Computed values

Crystal & Space group & Case & Theory & Remark & Result & experiment \\
\hline
C$_2$H$_6$Zn & P2$_1$/c & at 1 GPa & HSE06+D3 & - & computed band gap 5.5 eV & - \\
Ga4Al4N5As3 & P3m1 & - & PBEsol & - & density of states within about 0.4 eV of the Fermi level 0.203 states/eV per atom & - \\
A15 Mo$_3$Al & Pm$\bar{3}$n & -1% uniaxial strain along [111] & MACE-MPA-0 (machine-learned potential) & - & volume 15 Å³ per atom & - \\
hcp Si & P6$_3$/mmc & - & rev-vdW-DF2 & - & volume 15 Å³ per atom & Si (Fd-3m): volume 20.02 Å³/atom (298 K, diffraction) \\
GaBSbAs & Pmm2 & - & PBEsol & - & density of states within about 0.2 eV of the Fermi level 0.061 states/eV per atom & - \\
Mo$_2$S$_3$ & P2$_1$/m & +2.25% biaxial strain in the (001) plane & r2SCAN & doubtful: the average over energy may be far from the value at the Fermi level itself, and can even change the other way & density of states within about 0.2 eV of the Fermi level 0.399 states/eV per atom & - \\
Ti4Mn3Fe & I4/mmm & I4/mmm order with 50% unlike pairs & PBEsol & - & volume 13 Å³ per atom & - \\
PbHfSe$_3$ & Amm2 & - & PBEsol & - & energy of formation -0.8 eV per atom & - \\